DFT results

formula & symmetry & method & remark & result & measured \\
\hline
Cs2TcBr4Cl2 & #12 & r2SCAN+rVV10 shifted to the HSE06 gap & - & 589 nm refractive index along an indicatrix axis inclined at 33° to a 2.03; refractive index at 589 nm at 33° to the c axis 2.14; refractive index for 589 nm light polarised at an angle of 3° to the b-axis 2.18 & - \\
Pd4Au3Sb & I4/mmm & r²SCAN & - & average Bader volume of Pd 15.5 Å^3; average Bader volume of Au 17.9 Å^3; average Bader volume of Sb 17.2 Å^3 & - \\
VFe4Ga3 & #69 & r²SCAN & - & number of 3d electrons per vanadium atom in filled states 3.9; band center ε_3d − E_F of occupied V states -2.18 eV; number of 3d electrons per iron atom in filled states 6.8; band center ε_3d − E_F of occupied Fe states -2.55 eV; number of 4s electrons per gallium atom in filled states 1.1; band center ε_4s − E_F of occupied Ga states -7.74 eV & - \\
SrCrReO6 & #149 & r2SCAN+U & - & Θ_CW -4.0 K & - \\
TaNiP & #11 & r²SCAN & - & formation energy -0.75 eV atom⁻¹ & - \\
phoenicochroite (dilead chromate oxide) & - & r²SCAN & - & electron density-of-states effective mass 2.3 m_e; effective DOS N_c (T = 300 K) 8.7e+19 cm^-3; splitting between the lowest and second-lowest conduction bands 0.01 eV; hole effective mass m_p* 2.0 m_e; hole DOS effective mass 4.1 m_e; VB effective density of states at room temperature 2.1e+20 cm^-3 & - \\
SrSnS2 & #14 & r2SCAN+SOC & - & valence-band spin splitting 0.00 meV; valence-band linear Rashba/Dresselhaus spin-splitting coefficient 0.00 eV Å; spin-splitting energy ΔE (CB) 0.00 meV; SOC-induced spin-splitting parameter α (conduction band) 0.00 eV Å & - \\
Ag4In & #87 & r²SCAN & metallic, and in good metals electrons carry most of the heat & B/G 4.02; longitudinal sound velocity 3.54 km/s; transverse sound velocity 1.53 km/s; mean sound velocity v_m 1.73 km/s; Θ_D 196 K; minimal lattice thermal conductivity (k_min) 0.53 W m-1 K-1 & - \\
MnNiGa2 & #123 & r²SCAN & - & unscreened Drude plasma energy 5.75 eV; smallest principal value of unscreened ħω_p 5.26 eV; lowest volume plasmon energy E_p 16.59 eV; solar absorptance of an opaque sample 43 %; visible light transmission (VLT) through a 10 nm film 28 %; spectral extent of optical hyperbolicity 0.00 eV & - \\
C20H14N4 & #2 & r2SCAN+rVV10 & - & number of 2p electrons per carbon atom in filled states 2.8; C 2p-band center vs. VBM (occupied states) -5.16 eV; number of 1s electrons per hydrogen atom in filled states 0.7; H 1s-band center vs. VBM (occupied states) -6.42 eV; number of 2p electrons per nitrogen atom in filled states 3.3; N 2p-band center vs. VBM (occupied states) -4.66 eV & - \\
LaCuAl & #14 & r²SCAN & - & ε_2^inter(0.5 eV) 82; ε_2^inter(0.75 eV) 47; ε_2^inter(1 eV) 35; ε_2^inter(1.25 eV) 27; ε_2^inter(1.5 eV) 24; ε_2^inter(2 eV) 18 & - \\
Mg3Ge2 & #96 & r²SCAN & - & bare plasma frequency ω_pl 3.04 eV; RMS Fermi velocity 5.23 ×10⁵ m/s; λ × ρ_0 30.8 ×10⁻¹⁶ Ω m²; ω_p,min 2.97 eV; largest principal plasma frequency 3.07 eV; resistivity × MFP along the best axis 29.4 ×10⁻¹⁶ Ω m² & - \\
Na5NiO2S & P4/mmm & r²SCAN & - & crystal density 2.39 g/cc & - \\
Na2Lu2B2TeO10 & #14 & r²SCAN & - & average volume per atom 11.7 Å^3/atom & volume 11.66 Å³/atom (293 K, diffraction) \\
NaDyS2 & R-3m & r²SCAN & - & B_0 50 GPa & - \\
Ca5Pd6Ge6 & Im-3m & r²SCAN & - & dip position in the reflection spectrum 430 nm; dip reflectivity R_dip 36 % & - \\